hcp Ag was studied in GGA-PBE (remark: without LO-TO splitting), where its highest zone-center phonon frequency equals 154 cm-1. CaMnPb (space group P4/nmm) (on the lattice of CaMnSn) was studied in LAK, where its density of states within about 0.2 eV of the Fermi level equals 0.579 states/eV per atom, its spin polarisation near the Fermi level equals -45.66 % and its largest spin moment on one atom equals 4.065 μB. Experimentally, CdS (F-43m) has a volume of 24.81 Å³/atom (diffraction). CdS (space group P-6m2) was studied in optB88-vdW, where its volume equals 21 Å³/atom. Measurements on unstrained MoN (P63mc) find a volume of 10.01 Å³/atom (diffraction). Within MACE-MPA-0 (machine-learned potential), δ2-MoN (+0.5% uniaxial strain along [0001]) is found to have a volume of 10 Å³/atom. Within HSE06@PBE, a sheet of Hf2Zr3S10 is found to have an electron affinity of 4.8 eV. orthorhombic Pb$_{4}$Pd (space group Ccce) was studied in GGA-PBEsol (remark: doubtful), where its density of states within about 0.2 eV of the Fermi level equals 0.506 states/eV per atom. wurtzite GeSi was studied in r²SCAN, where its calculated smallest direct gap equals 0.763 eV. Within PET-OMAD-S (machine-learned potential), MnP-type GeRh (+2.4% uniaxial strain along [100], other dimensions held) is found to have an energy relative to the unstrained cell of 7.802 meV/atom and a uniaxial stress, positive in tension of 6.816 GPa.